Computed values

At the DFT-r2SCAN level, VMoGe₄ [P2₁/m] shows a computed energy gap of 0.00 eV. At the mBJ level, GeSiN₂O [P2₁] shows a computed energy gap of 5.27 eV. According to GLLB-SC, InAlO₃ [P6₃/mmc] has a computed energy gap of 4.38 eV. According to optB86b-vdW, Th₂Sb₂SeS [P2₁/m] (at 3 GPa) has a computed energy gap of 0.00 eV. At the HSE06@PBE level, SnCSi₂O₈ [C2] shows a computed energy gap of 4.76 eV. When unstrained La2O3 (P-3m1) is measured, the band gap is 5.5 eV. According to HSE06@PBE, La₂O₃ [P3̄m1] (-2.4% biaxial strain in the (10-10) plane) has a computed energy gap of 5.45 eV. According to rSCAN, PtAuRuAl [Pmmm] (at 9 GPa) has a computed energy gap of 0.00 eV. According to DFT-HSE06, Cu2ZnSnS4 [I-42m] (+1.6% uniaxial strain along [001]) has a computed energy gap of 1.19 eV. At the DFT-PBEsol level, HfZrN₂ [R3̄m] (-0.75% biaxial strain in the (0001) plane) shows a computed energy gap of 0.00 eV. According to DFT-HSE06, CrNbN₂ [R3̄m] has a computed energy gap of 0.00 eV. According to DFT-r2SCAN, Ba₃Ti₂SnO₉ [P4/mmm] (+2.4% biaxial strain in the (100) plane) has a computed energy gap of 2.06 eV. When unstrained BiCuSeO (P4/nmm) is measured, the band gap is 0.82 eV (powder, infrared diffuse reflectance). At the DFT-HSE06 level, BiCuSeO [P4/nmm] (-3% biaxial strain in the (110) plane) shows a computed energy gap of 1.19 eV.